Q: What does PBE+U give for pyrochlore Zr2Gd2O7?
A: The volume is 13.7 Å³/atom.

Task: estimate the r2SCAN result for ZrTa3Nb4N8 in P3m1 (-1% biaxial strain in the (0001) plane).
Answer: volume 10.6 Å³/atom

Q: What does PBEsol give for shandite-type Ni3Pb2Se2 in R-3m (-0.75% biaxial strain in the (10-10) plane)?
A: The volume is 18.1 Å³/atom.
Experimentally, unstrained Ni3Pb2Se2 (R-3m) has a volume of 18.59 Å³/atom (diffraction).

Q: What does MS2 give for ordered Si0.25Ge0.75O2 in Immm, No. 71?
A: The volume is 9.1 Å³/atom.

Task: estimate the PBE result for Cu2CdPbTe4 in I-42m.
Answer: volume 32.1 Å³/atom

Q: What does PET-OMat-S (machine-learned potential) give for Ga4Na in I4/mmm, No. 139 (under uniaxial strain of +1% in the [001] direction)?
A: The volume is 20.9 Å³/atom.
As measured, unstrained Ga4Na (I4/mmm) has a volume of 19.96 Å³/atom (diffraction).

Task: estimate the Stillinger-Weber (force field) result for 18R-ZnS in R3m, No. 160 (under uniaxial strain of +1% in the [0001] direction).
Answer: volume 19.8 Å³/atom
Experimentally, unstrained ZnS (8-layer polytype, P63mc) has a volume of 19.71 Å³/atom (diffraction).

Q: What does rVV10 give for MoTa in Cmmm, No. 65?
A: The volume is 17.3 Å³/atom.

Task: estimate the PBEsol result for Zr2ScNaO6 in P4/mmm, No. 123.
Answer: volume 13.2 Å³/atom

Task: estimate the MACE-MPA-0 (machine-learned potential) result for ordered Ta0.2Nb0.8N in P-6m2, No. 187 (ε_biax = -1.2% in the (11-20) plane).
Answer: volume 10.8 Å³/atom

Task: estimate the PBEsol result for Ru2W2GeSi7 in Pm, No. 6.
Answer: volume 13.4 Å³/atom

Task: estimate the PBEsol result for Ti5C2N3 in R-3m, No. 166 (ε_biax = -2% in the (0001) plane).
Answer: volume 9.3 Å³/atom

Q: What does PET-OMAD-S (machine-learned potential) give for InScYN3 in Imm2, No. 44?
A: The volume is 12.7 Å³/atom.

Q: What does PBE give for NiMnF4 in Cmmm, No. 65?
A: The volume is 12.4 Å³/atom.

Task: estimate the PBE+D3(BJ) result for 3R-MoSe2 in R3m (-2% biaxial strain in the (0001) plane).
Answer: volume 19.2 Å³/atom

Task: estimate the PBE result for ordered Sc0.75Al0.25N in R-3m, No. 166 (under uniaxial strain of -1.5% in the [11-20] direction).
Answer: volume 10.7 Å³/atom

Q: What does LDA give for TaVCSi in R3m, No. 160?
A: The volume is 12.4 Å³/atom.

Task: estimate the MACE-MPA-0 (machine-learned potential) result for B1 KF (ε_biax = +1.2% in the (111) plane).
Answer: volume 20.2 Å³/atom
As measured, unstrained KF (Fm-3m) has a volume of 19.11 Å³/atom (diffraction).

Q: What does PBEsol give for TiSi in Cmmm, No. 65 (ε_biax = +2% in the (100) plane)?
A: The volume is 14.4 Å³/atom.

Task: estimate the SevenNet-l3i5 (machine-learned potential) result for Ti2CaBaO6 in P4/mmm, No. 123.
Answer: volume 12.4 Å³/atom

Q: What does rev-vdW-DF2 give for NiPSe3 in R3, No. 146?
A: The volume is 20.9 Å³/atom.

Task: estimate the CHGNet 0.3.0 (machine-learned potential) result for NbHfO4 in R-3m, No. 166 (under uniaxial strain of +3.6% in the [0001] direction).
Answer: volume 10.9 Å³/atom

Q: What does SevenNet-0 (machine-learned potential) give for Mn2ZnSe4 in Fd-3m, No. 227?
A: The volume is 21.8 Å³/atom.

Task: estimate the PBEsol result for Hf3SiO8 in P2/m (remark: doubtful).
Answer: volume 11.2 Å³/atom